Computed values

formula  symmetry  case  measured  theory  result
Sc3Fe20B6  Fm-3m  -  -  PBE  cell length a 10.79 Å
magnesium telluride (MgTe)  Fm-3m  -2% uniaxial strain along [111]  unstrained MgTe (wurtzite, P63mc): density = 3.85 g/cm³  PBE+D3(BJ)  cell length a 5.855 Å; density 5.029 g/cm3; average nearest-neighbor distance 2.927 Å; shortest Te nearest-neighbour distance 2.927 Å; maximum first-shell bond length around tellurium 2.927 Å; ⟨ε⊥⟩ 0.516 %
Eu2Au6Al3  R-3c  -  a = 8.38, c = 21.771 Å (single crystal, powder and single-crystal X-ray diffraction)  PBE+U  cell length a 8.522 Å; lattice constant c 21.95 Å
Fe2PtNi  Pmm2  -0.5% biaxial strain in the (010) plane  -  PBEsol  cell length a 2.592 Å; b lattice parameter 4.190 Å; lattice constant c 4.456 Å; density 12.54 g/cm3; average nearest-neighbor distance 2.525 Å; shortest Fe nearest-neighbour distance 2.496 Å
KCr4Sb12  Im-3  -  -  PBE  cell length a 9.577 Å
Ni  Fm-3m  +1.6% biaxial strain in the (111) plane  unstrained Ni (Fm-3m): density = 8.8 g/cm³; unstrained Ni (fcc, Fm-3m): a = 3.524 Å  PBE  cell length a 3.543 Å; density 8.768 g/cm3; average nearest-neighbor distance 2.484 Å; shortest Ni nearest-neighbour distance 2.484 Å; maximum first-shell bond length around nickel 2.526 Å; relative change in the (111) interplanar spacing -0.939 %
WS2  P63/mmc  +0.5% biaxial strain in the (0001) plane  unstrained WS2 (hexagonal 2H, P63/mmc): a = 3.153, c = 12.343 Å (powder, 300 K, X-ray PDF refinement); unstrained WS2 (hexagonal, P63/mmc): density = 7.5 g/cm³ (298 K)  PBE+D3(BJ)  cell length a 3.169 Å; lattice constant c 12.11 Å; density 7.816 g/cm3; average nearest-neighbor distance 2.411 Å; shortest W nearest-neighbour distance 2.411 Å; maximum first-shell bond length around tungsten 2.411 Å
Ag5CuSn2  Pmm2  -  -  PBE  cell length a 4.784 Å; b lattice parameter 5.941 Å; lattice constant c 5.257 Å; density 9.338 g/cm3; average nearest-neighbor distance 2.923 Å; shortest Sn nearest-neighbour distance 2.926 Å
wurtzite cadmium selenide  P63mc  -  a = 4.299, c = 7.01 Å (hexagonal), density = 5.74 g/cm³ (300 K)  r2SCAN  cell length a 4.343 Å; lattice constant c 7.084 Å; density 5.492 g/cm3; average nearest-neighbor distance 2.657 Å
AgMn2BiO4  P4/nmm  -  -  PBE+U  cell length a 7.545 Å; lattice constant c 4.816 Å
W6Ir5Pt  Pmm2  -  -  r2SCAN  cell length a 2.763 Å; b lattice parameter 13.41 Å; lattice constant c 4.858 Å; density 20.84 g/cm3; average nearest-neighbor distance 2.722 Å; shortest Ir nearest-neighbour distance 2.697 Å
CaPt5  P6/mmm  -  a = 5.322, c = 4.368 Å  PBEsol  cell length a 5.315 Å; lattice constant c 4.377 Å; density 15.75 g/cm3; average nearest-neighbor distance 2.731 Å
TaTi3Si4  Pmmm  -  -  r2SCAN  cell length a 3.580 Å; b lattice parameter 4.377 Å; lattice constant c 7.551 Å; density 6.132 g/cm3; average nearest-neighbor distance 2.595 Å; shortest Ta nearest-neighbour distance 2.624 Å
TiSi2NbC4  P3m1  -0.8% biaxial strain in the (0001) plane  -  PBEsol  cell length a 3.154 Å; lattice constant c 10.89 Å; density 4.338 g/cm3; average nearest-neighbor distance 1.932 Å; shortest Nb nearest-neighbour distance 2.039 Å; maximum first-shell bond length around niobium 2.134 Å
ordered NbWSe3.5Te0.5  Cm  -  -  PBE+D3(BJ)  cell length a 26.09 Å; b lattice parameter 3.382 Å; lattice constant c 5.854 Å; density 8.141 g/cm3; average nearest-neighbor distance 2.563 Å; cell angle beta (conventional cell) 102.9 deg
ErCo6Ga6  Immm  -  -  PBE  cell length a 5.041 Å; b lattice parameter 8.160 Å; lattice constant c 8.615 Å